Simulation summary

- KO3Cl phase II (11-20) surface, thickness t = 8.6 Å: HSE06@PBE conduction band minimum below the vacuum level 0.79 eV
- MoSe2 (molybdenum diselenide), 2D slab: DFT-PBEsol conduction band minimum below the vacuum level 3.93 eV
- ordered MoS1.5Se0.5 (space group P2_1/m, #11), 2D slab, 2L: r²SCAN+D3(BJ) conduction band minimum below the vacuum level 4.04 eV
- ordered Sn0.5Ge0.5S (space group Pmc2_1, #26), 2D slab, 3L: rev-vdW-DF2 (remark: doubtful) conduction band minimum below the vacuum level 3.38 eV
- Zn5Se2Te3 (space group R3m), (11-20) surface, 4.3 Å film: DFT-PBE conduction band minimum below the vacuum level 3.23 eV
- TiGe2O6 (001) surface (space group C2, #5), thickness t = 5.8 Å: LAK conduction band minimum below the vacuum level 4.32 eV
- LaTaO4 (lanthanum tantalate) (space group P2/c, #13), (010) face, thickness t = 5.7 Å: DFT-r2SCAN conduction band minimum below the vacuum level 2.20 eV
- ordered Sb2Se1.5Te1.5 (010) surface (space group C2/m, #12), thickness t = 4.1 Å: DFT-PBEsol conduction band minimum below the vacuum level 3.58 eV
- CdHgSSe (11-20) surface (space group R3m, #160), thickness t = 4.2 Å: DFT-PBEsol conduction band minimum below the vacuum level 4.09 eV
- HfSSe (space group P3m1, #156), 2D slab, 2L: HSE06@PBE (remark: doubtful) conduction band minimum below the vacuum level 4.67 eV
- wurtzite zinc(II) oxide (10-10) surface, thickness t = 5.7 Å: PBE+D3(BJ) conduction band minimum below the vacuum level 4.53 eV; vs measured: electron affinity = 4.6 eV (single crystal, (10-10) face, sputtered and annealed, extrapolated to time zero after annealing, ARUPS)
- In3GaS4, sheet: DFT-PBEsol (remark: doubtful) conduction band minimum below the vacuum level 4.38 eV
- Ge3SSeTe (11-20) surface (space group P3m1, #156), thickness t = 6.0 Å: DFT-PBE conduction band minimum below the vacuum level 4.10 eV
- SrHBr (strontium hydride bromide) (space group P4/nmm, #129), (100) face, thickness t = 6.3 Å: DFT-PBEsol conduction band minimum below the vacuum level 1.51 eV
- InS (indium monosulfide) (space group P-6m2, #187), 2D slab, 2L: HSE06+D3(BJ) conduction band minimum below the vacuum level 4.30 eV
- cubic potassium silicofluoride (110) surface, thickness t = 5.8 Å: HSE06@PBE conduction band minimum below the vacuum level 1.27 eV
- Al4P2AsSb (11-20) surface (space group R3m, #160), thickness t = 8.0 Å: HSEsol conduction band minimum below the vacuum level 4.18 eV
- Zr2TiSnN4Cl4 (space group Fmm2, #42), 2D slab, 2L: DFT-HSE06 (remark: doubtful) conduction band minimum below the vacuum level 4.89 eV
- Ti2N2O (space group Cmc21), (010) surface, 6.0 Å film: DFT-PBEsol conduction band minimum below the vacuum level 2.66 eV
- CuPt-ordered InP0.5As0.5 (11-20) surface, thickness t = 4.2 Å: SCAN conduction band minimum below the vacuum level 3.53 eV
- SrZrO3 (space group Pnma), (001) surface, 5.8 Å film: RPBE conduction band minimum below the vacuum level 1.20 eV
- SrSO3 (strontium sulfite) (space group P2_1/m, #11), (010) face, thickness t = 7.9 Å: DFT-PBEsol conduction band minimum below the vacuum level 1.77 eV
- ordered InAs0.5Sb0.5 (11-20) surface (space group P3m1, #156), thickness t = 4.4 Å: DFT-HSE06 conduction band minimum below the vacuum level 3.35 eV
- MgScGaO4 (11-20) surface (space group R3m, #160), thickness t = 6.7 Å: DFT-PBE conduction band minimum below the vacuum level 2.77 eV
- SnSSe (space group C2/m, #12), 2D slab, 2L: DFT-HSE06 conduction band minimum below the vacuum level 5.08 eV
- AgBiPI (11-20) surface (space group R3m, #160), thickness t = 8.1 Å: DFT-HSE06 conduction band minimum below the vacuum level 4.11 eV
- Al6P4SbAs (010) surface (space group Cm, #8), thickness t = 11.9 Å: DFT-PBEsol conduction band minimum below the vacuum level 4.54 eV
- tetragonal zirconium oxide (100) surface, thickness t = 5.4 Å: DFT-PBEsol conduction band minimum below the vacuum level 2.18 eV; vs measured: ZrO2 (phase not stated): electron affinity = 2.07 eV
- ZrSe2 (zirconium diselenide) (space group P2_1/c, #14), (100) face, thickness t = 19.2 Å: DFT-r2SCAN conduction band minimum below the vacuum level 5.28 eV; vs measured: ZrSe2 (P-3m1): electron affinity = 5.02 eV ((001) face, photoemission threshold minus known band gap)
- Bi3Sb3Se4Te5, neutral Se-on-Te antisite (site 5 of 5) in a sheet, 30-atom host supercell: LAK (remark: doubtful) conduction band minimum below the vacuum level 4.15 eV
- ordered InP0.5Sb0.5 (11-20) surface (space group R3m, #160), thickness t = 6.7 Å: RPBE conduction band minimum below the vacuum level 4.27 eV
- CdHg2Zn2Te5 (space group Cm), (010) surface, 4.4 Å film: DFT-PBE conduction band minimum below the vacuum level 2.83 eV